Computed values

Sc4SnS3 (Pnnm, #58) | r2SCAN | compression modulus 87 GPa
Y(O2)(OH)·3H2O (P2_1/m, #11) | HSE06 | calculated energy band gap 5.84 eV
InGeSiAs (Cc, #9) | r2SCAN | atomic volume 25.0 Å³/atom
Ti16Ru15Sb (Fm-3m, #225) | r2SCAN | calculated density 8.51 g/cm^3 | signed distance to the hull of all other phases (positive above) 60 meV/atom | atomisation energy per atom 6.13 eV per atom | DOS at E_F 0.35 per eV per atom
CaPd3AlSi (P-6m2, #187) | r2SCAN | calculated density 6.61 g/cm^3 | signed distance to the hull of all other phases (positive above) 53 meV/atom | atomisation energy per atom 4.60 eV per atom | DOS at E_F 0.53 per eV per atom
Lu3Bi(BO3)4 (R3, #146) | r2SCAN | calculated density 6.69 g/cm^3 | signed distance to the hull of all other phases (positive above) 27 meV/atom | atomisation energy per atom 6.68 eV per atom
Zn3AsTe2 (21-30) (P6_3mc, #186) | r²SCAN+rVV10 | work function Φ 4.85 eV
HgIn2Se4 (Fd-3m) | r²SCANh | calculated energy band gap 0.46 eV; vs experimental value: HgIn2Se4 (I-4): band gap 1.58 eV (experimental column of Table 2)
ErCuO2 (R-3m) | r2SCAN (remark: 4f moments left out) | net magnetization 0.00 μ_B/atom
Ti2CSe2 (P-3m1) | r2SCAN | net magnetization 0.00 μ_B/atom
Li5Ga2C12 (P-3m1, #164) | r²SCAN+rVV10 | calculated density 2.69 g/cm^3 | signed distance to the hull of all other phases (positive above) 32 meV/atom | atomisation energy per atom 5.70 eV per atom | DOS at E_F 0.18 per eV per atom
TlGeAsO6 (P312, #149) | HSE06 | calculated direct band gap 2.75 eV | bandgap calculated with spin–orbit coupling (SOC) 2.37 eV
TiNi2Pt10Zn3 (201) (P4/mmm, #123) | r2SCAN | surface energy σ 1.96 J m⁻²
Ba4Cu3O6(O2) (R3m, #160) | r²SCAN+U | calculated density 6.15 g/cm^3 | signed distance to the hull of all other phases (positive above) 64 meV/atom
Tb4ReGa12 (Im-3m, #229) | r2SCAN | compression modulus 91 GPa
NdMo6Sb2Te6 (11-20) (R-3, #148) | RPBE | hydrogen adsorption energy calculated with the RPBE functional -0.12 eV
Be2B2O5 (C2, #5) | HSE06 | calculated energy band gap 8.54 eV
CsTi2Ru4As2 (I4/mmm) | a learned potential, on slabs that it relaxed and DFT didn't | Wulff-averaged surface energy from slabs optimized by a machine learning interatomic potential without DFT relaxation 0.89 J m⁻² | area fraction of the dominant facet family in the Wulff shape (MLIP-relaxed slabs, no DFT relaxation) 59 % | flatness of the equilibrium crystal shape from slabs relaxed with a machine-learning potential rather than DFT 3.47 | equilibrium morphology elongation (slabs optimised with an ML potential, not with DFT) 1 | Wulff shape sphericity (MLIP-relaxed slabs, no DFT relaxation) 0.74
YPd2Si (Pnma, #62) | PBEsol | atomic volume 17.1 Å³/atom
Sc3B2C3 (Cmmm, #65) | r²SCAN, with faces that a learned potential relaxed and DFT didn't | energy of formation of a 5 nm nanocrystal based on surface slabs optimised with an ML potential instead of DFT -0.425 eV per atom
Zr5TiO12 (Pc, #7) | r²SCAN+rVV10 | calculated density 5.59 g/cm^3 | atomisation energy per atom 7.55 eV per atom
TaVS4 (Pmc2_1, #26) | r²SCAN+rVV10 (remark: the magnetic order is undecided) | net magnetization 0.00 μ_B/atom
LaHfTaO6 (0001) (P312, #149), against: SiC | band alignment (HSE06, as a correction to r²SCAN) (remark: about 2.2 eV more on a face of like energy) | HSE06 hole injection barrier from cubic SiC -0.67 eV | lowest carrier injection barrier from cubic-phase SiC calculated with HSE06 for the lowest-energy facet -0.67 eV
lithium niobate-type ZnGeO3 | r2SCAN | ion-clamped dielectric constant (r²SCAN) 4.29